Computed values

Sr4Fe2NiPtO12 (I4/mmm, No. 139) by PBE+U → density of states within about 0.4 eV of the Fermi energy 0.422 states/eV per atom, spin polarization near the Fermi level -4.39 %, largest on-site spin moment 3.613 μ_B
In2Fe2CSe (P4mm), Cl substituting for Se, 1 in 4 by PBEsol → density of states within about 0.4 eV of the Fermi energy 0.606 states/eV per atom
zirconium(IV) oxide (ZrO2) (P4_2/nmc, No. 137) by LDA (remark: doubtful: it includes the strain energy of another functional's geometry) → ΔHf -3.87 eV per atom [experiment: ZrO2 (phase not stated): formation enthalpy = -1097 kJ/mol (298 K)]
Sn2SiGe7 (Cm) by MACE-MPA-0 (machine-learned potential) → average volume per atom 25.1 Å3/atom
HfSTe (P3m1, No. 156), 2D form, 1 layer by rev-vdW-DF2 (remark: doubtful) → vacuum work function 5.02 eV
In6TeSSe4 (Cm, No. 8) by PBE+D3(BJ) → average volume per atom 26.2 Å3/atom
RbPb2AsBr2 (P-6m2, No. 187), (11-20) surface, 8.6 Å film by optB88-vdW → theoretical direct gap Eg,dir 0.934 eV
dipotassium hexafluorotitanate (K2TiF6) (P-3m1, No. 164), neutral missing F atom, 27-atom cell, from the pure elements by SevenNet-l3i5 (machine-learned potential) → E_f 4.44 eV
SnPtS2Se2 (P3m1), V substituting for Sn, 1 in 4 by PBE (remark: doubtful: the moment doesn't fit the electron count, so bands are partly filled on this k-mesh) → theoretical HOMO-LUMO energy gap ΔEHL 0.000 eV
CuIn2PS2 (I-4m2, No. 119), (100) surface, 8.0 Å film by PBE (remark: doubtful: it includes the strain energy of another functional's geometry) → surface energy per unit area 0.46 J/m2
L10 MnGa, (110) surface, 7.5 Å film by LDA → magnetization M 1.18 μ_B/atom
Cd4Se3Te (Pmm2) by LDA → ΔHf -0.48 eV per atom
indium(II) telluride (InTe) (P6_3/mmc, No. 194), 2D form, 2 layers by HSE06@PBE → theoretical direct gap Eg,dir 1.603 eV [experiment: InTe (P63/mmc): band gap = 1.8 eV (film, 2 layers, scanning tunnelling spectroscopy)]
MgZnV2F10 (C2) by SCAN (remark: doubtful: it includes the strain energy of another functional's geometry) → ΔHf -3.20 eV per atom
jadeite (NaAlSi2O6) by PBE → calculated density 3.216 g/cm3, average nearest-neighbor distance 1.730 Å, unit-cell edge length a 9.562 Å, lattice parameter b 8.665 Å, c-axis lattice parameter 5.292 Å, lattice parameter β (conventional cell) 107.8 deg [experiment: density = 3.33 g/cm³ (jadeite, calculated from X-ray cell), a = 9.428, b = 8.565, c = 5.226 Å (single crystal, single-crystal X-ray diffraction, on the paper's own axes)]
PbSn4SeTe4 (I4mm, No. 107) by PET-MAD-S 1.6 (machine-learned potential) (remark: without LO-TO splitting) → highest phonon wavenumber at q = 0 (without LO–TO splitting) 127 1/cm
zinc-blende AlAs (F-43m) by HSE06 → theoretical widest DOS gap near the Fermi level EF 2.163 eV, theoretical HOMO-LUMO energy gap ΔEHL 2.163 eV [experiment: band gap = 2.16 eV (approximate)]
WSSe (R3m, No. 160), 2D form, 2 layers by PBE0@PBE (remark: doubtful) → electron affinity (EA) 2.68 eV
potassium lutetium tetrafluoride (KLuF4) (R-3m, No. 166), neutral missing Lu atom, 24-atom cell, from the pure elements by PBE+D3 (remark: doubtful: it includes the strain energy of another functional's geometry) → E_f 17.14 eV
SnSiO4 (C222_1, No. 20) by RPBE (remark: doubtful: it includes the strain energy of another functional's geometry) → ΔHf -1.79 eV per atom
NiFe (Pmmn, No. 59), (100) surface, 7.5 Å film by PET-OMat-S (machine-learned potential) → surface energy per unit area 2.39 J/m2
Al4As2PSb (Pm, No. 6) by PBEsol (remark: doubtful) → CBM effective mass 0.22 mₑ
FeCoPt (Imm2, No. 44), (100) surface, 3.9 Å film by SevenNet-0 (machine-learned potential) → surface energy per unit area 2.24 J/m2
GaAlAsSb (Pmm2, No. 25), Sn replacing Ga, 1 in 8 by PBE+D3 (remark: doubtful: it includes the strain energy of another functional's geometry) → substitutional energy 0.86 eV
monoclinic cobalt monogermanide (C2/m, No. 12), (100) surface, 5.7 Å film by SevenNet-0 (machine-learned potential) → surface energy per unit area 1.65 J/m2
antifluorite dimagnesium germanide, (111) surface, 11.0 Å film by SCAN (remark: doubtful: it includes the strain energy of another functional's geometry) → surface energy per unit area 0.66 J/m2
Mo3CrN4 (P-6m2, No. 187), neutral missing Mo atom (site 2 of 2), 32-atom cell by r2SCAN+rVV10 (remark: doubtful) → density of states within about 0.4 eV of the Fermi energy 0.498 states/eV per atom
Cd2Al3GaSe8 (C2) by PET-OMat-S+D3(BJ) (machine-learned potential) → compression modulus 38 GPa
β-cobalt metal, (111) surface, 8.0 Å film by PBEsol → density of states within about 0.2 eV of the Fermi energy 0.755 states/eV per atom, spin polarization near the Fermi level -61.09 %, largest on-site spin moment 1.776 μ_B
Bi2Sb2STeSe4 (Pm) by PBE+D3(BJ) (remark: doubtful: the gap is so narrow that the bands may be inverted) → harmonic mean of the directional hole effective masses 0.158 mₑ
Li2AgAl (F-43m), (110) surface, 11.0 Å film by rSCAN → theoretical band gap 0.00 eV
CrPtTe2 (P-3m1, No. 164), (11-20) surface, 8.3 Å film by LDA (remark: doubtful) → spin polarization near the Fermi level 21.34 %